Simulation summary

HSE06@PBE predicts that rock salt lithium bromide has a theoretical band gap of 6.29 eV. Measurements on it find a band gap of 7.6 eV.
r2SCAN gives an atomically thin sheet of Ge₅SiAsP₅ (remark: doubtful) an ionization potential of 5.94 eV.
LDA predicts that a substitutional Sb impurity at the Se site (Sb_Se) (site 1 of 2) in ordered CdS₀.₆Se₀.₄ (space group R3m, no. 160) (doped with 16.7% antimony) (remark: doubtful) has a net spin moment of the cell of 0.000 μB and a largest spin moment on one atom of 0.000 μB.
LDA gives the (100) face of ordered ZnS₀.₈Te₀.₂ (space group I4̄m2, no. 119) (d_slab = 7.7 Å) an electron affinity of 3.80 eV.
r2SCAN gives a substitutional As impurity at the S site (As_S) in ordered Hf₀.₅Zr₀.₅SSe (space group P3̄m1, no. 164) (site fraction 1/8) a theoretical gap between filled and empty levels of 0.000 eV.
PBE gives a neutral interstitial C atom (Cᵢ) in NbMoN₂ (space group P6̄m2, no. 187) (36 atoms/cell) a density of states within about 0.4 eV of the Fermi level of 0.447 states/eV per atom.
PBE+D3 predicts that the (112̄0) face of ordered InP₀.₅Sb₀.₅ (space group P3m1, no. 156) (d_slab = 6.7 Å) has an ionization potential of 4.98 eV.
PBEsol predicts that the (0001) face of Mg₂Pt₃O₈ (space group R3̄m, no. 166) (d_slab = 9.7 Å) has an electron affinity of 5.35 eV.
PBEsol predicts that a neutral S vacancy in a sheet of SnS2 (36-atom cell) has an ionization potential of 5.88 eV.
PBE gives a neutral Br-on-Cl antisite defect (Br_Cl) (site 1 of 3) in Tl₅RbCl₅Br (space group Pmmm, no. 47) (24-atom cell, chemical potentials of the pure elements) a defect formation energy of 0.22 eV.
HSE06@PBE gives a (110) slab of indium(III) arsenide (InAs) (around 9 angstroms thick, outermost arsenic swapped out for antimony) an ionization potential of 4.74 eV.
LDA predicts that the (100) face of ε-Cu₃Sn (space group Pmmn, no. 59) (d_slab = 8.5 Å) has a work function of 4.89 eV.